Calculations on TiVSi4 (space group Amm2) with DFT (PBEsol) yield a unit cell dimension a of 3.551 Å, a lattice constant b of 3.453 Å, a cell length c of 13.01 Å, a crystal density of 4.396 g/cm3 and a mean nearest-neighbour (NN) spacing of 2.467 Å.
With DFT (PBEsol), we obtain for CsHfF3 (space group Pm-3m) (remark: without LO-TO splitting) a maximum zone-center phonon frequency (no LO-TO splitting) of 363 1/cm.
Calculations on Ta2Nb4AsP5 (space group Cm) with PET-MAD-S 1.6 (machine-learned potential) yield a Hill shear modulus of 98.00 GPa, a VRH-averaged elastic modulus E of 245.9 GPa, a Poisson's ratio from the Hill-averaged bulk and shear moduli of 0.255, a vL (polycrystal) of 6.005 km/s, an aggregate shear-wave velocity VS of 3.445 km/s and a Debye temperature (elastic) of 450.8 K.
With WC, we obtain for KScZr2O6 (space group Amm2) a computed bandgap of 3.38 eV.
Calculations on HfTiNi2Si4 (space group Pm) (+2% uniaxial strain along [100]) with DFT (PBE) yield a cell volume per atom of 14.5 Å³/atom.
Calculations on InB2N3 (space group Cmcm) with PET-MAD-S 1.6 (machine-learned potential) (remark: doubtful: it includes the strain energy of another functional's geometry) yield an E_form of -0.46 eV atom⁻¹.
With GLLB-SC, we obtain for TiSiC2 (space group P3m1) (at 9 GPa) a computed lowest direct band-gap energy E_dir of 2.288 eV.
With GFN1-xTB (tight binding), we obtain for dititanium carbide (space group Fd-3m) (biaxially strained by +1.6% in the (110) plane) a cell volume per atom of 12.9 Å³/atom.
Calculations on 3R-MoSSe (space group R3m) (uniaxial strain ε = -2% along [11-20]) with MACE-MPA-0+D3(BJ) (machine-learned potential) yield a cell volume per atom of 18.4 Å³/atom.
Calculations on AlTaO4 (space group Cmmm) (at 6 GPa) with PET-OMAD-S (machine-learned potential) yield a cell volume per atom of 10.1 Å³/atom. Experimentally, AlTaO4 (C2/m) at ambient pressure has a volume of 11.73 Å³/atom (diffraction).
With rSCAN, we obtain for 3C-silicon carbide (space group F-43m) (biaxially strained by +3% in the (111) plane) a cell volume per atom of 10.9 Å³/atom. As measured, unstrained SiC (F-43m) has a volume of 10.35 Å³/atom (diffraction).
Calculations on Sr2TiZrO6 (space group P4/mmm) with DFT (PBE) yield a crystal density of 5.099 g/cm3, a mean nearest-neighbour (NN) spacing of 2.164 Å, a unit cell dimension a of 5.721 Å, a cell length c of 4.082 Å and an avg. NN distance at the Sr site (12 neighbors) of 2.870 Å.
Calculations on SnHfSiO6 (space group P2) with DFT (PBEsol) yield a computed lowest direct band-gap energy E_dir of 3.601 eV.
Calculations on ordered Ga0.5Al1.5O3 (space group Cm) (biaxially strained by +1% in the (100) plane) with DFT (LDA) yield a computed lowest direct band-gap energy E_dir of 3.639 eV. Measurements on Ga0.5Al1.5O3 (alloy, R-3c) find a band gap of 7.88 eV (film, XPS energy-loss onset).
Calculations on Ga4TeSeS2 (space group P3m1) with rVV10 yield a Hill shear modulus of 17.65 GPa, a VRH-averaged elastic modulus E of 44.63 GPa, an elastic tensor component C11 of 85.44 GPa, an elastic tensor component C12 of 23.82 GPa and an elastic tensor component C13 of 13.38 GPa.
Calculations on a sheet of SbVSe4 with DFT (LDA) yield a magnetization M of 0.00 Bohr magnetons per atom.
Calculations on TiNbCN (space group R3m) with DFT (r2SCAN) yield a DOS near EF (about ±0.2 eV) of 0.340 states/eV per atom and a mean carrier speed at the Fermi energy of 6.410 10⁵ m/s.
Calculations on antifluorite Na2Se (space group Fm-3m) with DFT (PBEsol) yield a computed bandgap of 1.99 eV.
Calculations on ordered In0.75Ga0.25S (space group P3m1) with PBE+D3(BJ) yield an E_form of -0.60 eV atom⁻¹.
With r2SCAN0, we obtain for AlScFe2O6 (space group R3) a computed bandgap of 5.11 eV.
Calculations on ordered W0.5Mo0.5O3 (space group Fm-3m) with DFT (PBE) yield an E_form of -1.99 eV atom⁻¹.
With MACE-MPA-0 (machine-learned potential), we obtain for K2NiF4-type Sr2CrO4 a cell volume per atom of 13.5 Å³/atom. In the lab, Sr2CrO4 (Pna21) shows a volume of 14.80 Å³/atom (diffraction).
Calculations on SnGeSi4N8 (space group Pm) (uniaxial strain ε = +2.4% along [100]) with DFT (PBE) yield a cell volume per atom of 12.0 Å³/atom.
Calculations on VFeC (space group P3m1) (uniaxial strain ε = +0.8% along [0001]) with revPBE yield a magnetization M of 0.46 Bohr magnetons per atom.
With DFT (PBEsol), we obtain for lanthanum copper oxyselenide (space group P4/nmm) (biaxially strained by +2% in the (001) plane) an out-of-plane strain ε⊥ for the (001) orientation of -2.394 %.
With DFT (PBE), we obtain for Fe4Zr4Ge7 (space group Fmmm) a cell volume per atom of 15.6 Å³/atom.
With DFT (PBEsol), we obtain for orthorhombic calcium chloride (space group Pnnm) (remark: without LO-TO splitting) a maximum zone-center phonon frequency (no LO-TO splitting) of 247 1/cm.
Calculations on ordered Hg0.375Zn0.625S (space group P3m1) (biaxially strained by +1% in the (0001) plane) with AM05 yield a computed lowest direct band-gap energy E_dir of 0.715 eV.
With DFT (r2SCAN), we obtain for TiTaNbSi6 (space group P2) an E_form of -0.51 eV atom⁻¹.
With HSE06@PBE, we obtain for BaB2ZrO6 (space group R-3) (biaxially strained by -1% in the (0001) plane) a computed bandgap of 6.68 eV.
With SevenNet-0 (machine-learned potential), we obtain for La2RuAlO6 (space group Fm-3m) a lowest zone-center optical phonon frequency (negative if imaginary) of -204.7 1/cm.
Calculations on Co2Ti2SiGe (space group P-6m2) with DFT (PBEsol) yield a DOS near EF (about ±0.2 eV) of 1.240 states/eV per atom, an electron spin polarization in an energy window around EF of -52.12 % and a largest single-site spin moment (m_max) of 1.079 μ_B.